{"compound": "rhombohedral CsInI3", "space_group": "R-3, #148", "method": "CHGNet 0.3.0 (machine-learned potential)", "volume [Å³/atom]": 51.5}
{"compound": "triclinic WSeTe", "space_group": "P-1, #2", "system": "C2/m ordered phase", "method": "rev-vdW-DF2", "volume [Å³/atom]": 23.8}
{"compound": "hexagonal Ta4Fe3", "space_group": "P6/mmm, #191", "method": "PBEsol+SOC", "magnetic moment [μB/atom]": 0.57}
{"compound": "monoclinic K4Sn4As2SbP", "space_group": "Cm, #8", "method": "LAK", "remark": "doubtful: it includes the strain energy of another functional's geometry", "formation energy [eV/atom]": -0.42}
{"compound": "tetragonal Pt2VNiGe2", "space_group": "P-4m2, #115", "method": "DFT (r2SCAN)", "density of states within about 0.2 eV of the Fermi level [states/eV per atom]": 0.666, "spin polarisation near the Fermi level [%]": -0.61, "largest spin moment on one atom [μB]": 1.847}
{"compound": "CsCl-type cesium bromide", "space_group": "Pm-3m, #221", "system": "-2.4% equibiaxial strain in (110), other strain components zero", "method": "EV93", "electron effective mass [m_e]": 0.54}
{"compound": "tetragonal Hf4ZrBN4", "space_group": "I4/m, #87", "method": "DFT (LDA)", "remark": "doubtful: it includes the strain energy of another functional's geometry", "formation energy [eV/atom]": -1.87}
{"compound": "D024 TiPt3", "space_group": "P63/mmc", "system": "+1.5% biaxial strain in the (10-10) plane, other dimensions held", "method": "MEAM (force field)", "energy relative to the unstrained cell [meV/atom]": 11.54, "mean in-plane stress, positive in tension [GPa]": 7.697}
{"compound": "orthorhombic NbW", "space_group": "Cmmm, #65", "method": "DFT-PBEsol", "remark": "doubtful", "energy relative to the Fd-3m order [meV/atom]": 13.37}
{"compound": "monoclinic C20H18", "space_group": "C2, #5", "system": "pressurized to 4.5 GPa", "method": "rVV10", "volume [Å³/atom]": 7.2, "experiment": "C20H18 (C2) at ambient pressure: volume = 9.16 Å³/atom (130 K, diffraction)"}
{"compound": "cubic NbCo2Si", "space_group": "Fm-3m, #225", "method": "MACE-MPA-0 (machine-learned potential)", "remark": "without LO-TO splitting", "highest zone-center phonon [cm-1]": 285}
{"compound": "trigonal H2Zn2O3", "space_group": "P-3m1, #164", "method": "RPA@r²SCAN", "remark": "doubtful: it includes the strain energy of another functional's geometry", "formation energy [eV/atom]": -1.36}
{"compound": "CoCu2", "space_group": "P-3m1", "method": "PBEsol+SOC", "density of states within about 0.2 eV of the Fermi level [states/eV per atom]": 0.781, "largest spin moment on one atom [μB]": 1.490, "largest orbital moment on one atom, in size [μB]": 0.065}
{"compound": "TiNbCo2Cu", "space_group": "Ama2", "method": "PET-OMat-S (machine-learned potential)", "shear modulus (Hill average) [GPa]": 52.55, "Young's modulus (Hill average) [GPa]": 142.6, "highest zone-centre vibration of the computed cell [cm⁻¹]": 288.6, "energy relative to the Pmc21 order [meV/atom]": -3.444, "Poisson's ratio (Hill average)": 0.357, "longitudinal speed of sound in a polycrystal [km/s]": 5.511}
{"compound": "monoclinic CuCdAlS3", "space_group": "Cm, #8", "method": "DFT-PBEsol", "remark": "doubtful", "hole mass (harmonic mean over directions) [m_e]": 0.450}
{"compound": "orthorhombic In3Ga2P2As3", "space_group": "Imm2, #44", "system": "-1.2% equibiaxial strain in (010)", "method": "DFT-PBEsol", "energy relative to the unstrained cell [meV/atom]": 3.058, "mean in-plane stress, positive in tension [GPa]": -1.605}
{"compound": "CuZr", "space_group": "Pm-3m", "system": "+1.5% uniaxial strain along [111]", "method": "MACE-MPA-0 (machine-learned potential)", "volume [Å³/atom]": 17.6}
{"compound": "MoReTe4", "space_group": "Pmmn", "method": "PET-OMat-S (machine-learned potential)", "remark": "doubtful: it includes the strain energy of another functional's geometry", "formation energy [eV/atom]": -0.06}
{"compound": "monoclinic Ge6Se5Te", "space_group": "C2/m, #12", "system": "pressurized to 2 GPa", "method": "DFT (r2SCAN)", "volume [Å³/atom]": 22.6}
{"compound": "GaAlPAs", "space_group": "P3m1", "system": "+3% biaxial strain in the (0001) plane", "method": "WC", "electron effective mass [m_e]": 0.08}
{"compound": "trigonal HfSn4Se10", "space_group": "P-3m1, #164", "method": "HSE06+D3", "calculated band gap [eV]": 1.23}
{"compound": "monoclinic MnCoFe6Pt2Ni6", "space_group": "Cm, #8", "method": "DFT-PBEsol", "volume [Å³/atom]": 11.5}
{"compound": "orthorhombic RuCu2Al4", "space_group": "Cmmm, #65", "method": "MACE-MPA-0 (machine-learned potential)", "bulk modulus [GPa]": 141}
{"compound": "rhombohedral Pb7S5SeTe", "space_group": "R3m, #160", "method": "GAM", "remark": "doubtful", "electron effective mass [m_e]": 0.18}
{"compound": "monoclinic Sr2TeSeS2", "space_group": "Pm, #6", "method": "rev-vdW-DF2", "volume [Å³/atom]": 28.0}
{"compound": "monoclinic Sc2GeSe4", "space_group": "C2/m, #12", "method": "MACE-MPA-0 (machine-learned potential)", "remark": "without LO-TO splitting", "highest zone-center phonon [cm-1]": 262}
{"compound": "monoclinic CdN6", "space_group": "P2_1/c, #14", "method": "r²SCAN+D3(BJ)", "electron effective mass [m_e]": 4.06}
{"compound": "Ta2Sn2S7Se", "space_group": "P3m1", "system": "at 1 GPa", "method": "r²SCAN+rVV10", "density of states within about 0.4 eV of the Fermi level [states/eV per atom]": 0.321}
{"compound": "tetragonal Sr2PtH4", "space_group": "I4/mmm, #139", "method": "hybrid DFT (HSE06)", "lattice constant a [Å]": 3.842, "lattice constant c [Å]": 14.04, "density [g/cm³]": 6.000, "mean distance to the nearest neighbour [Å]": 2.093}
{"compound": "Rb2LaReN4", "space_group": "I-4", "method": "MS-B86bl", "remark": "doubtful", "hole mass (harmonic mean over directions) [m_e]": 2.595}
{"compound": "post-perovskite ferric oxide", "system": "-2.4% equibiaxial strain in (010)", "method": "DFT (r2SCAN)", "longest distance from O to its first shell of neighbours [Å]": 2.014, "strain normal to the (010) plane [%]": 1.386}
{"compound": "trigonal Ba3SSe2", "space_group": "P-3m1, #164", "system": "+1% equibiaxial strain in (11-20)", "method": "hybrid DFT (HSE06)", "calculated smallest direct gap [eV]": 3.099, "energy relative to the unstrained cell [meV/atom]": 1.542, "mean in-plane stress, positive in tension [GPa]": 0.736}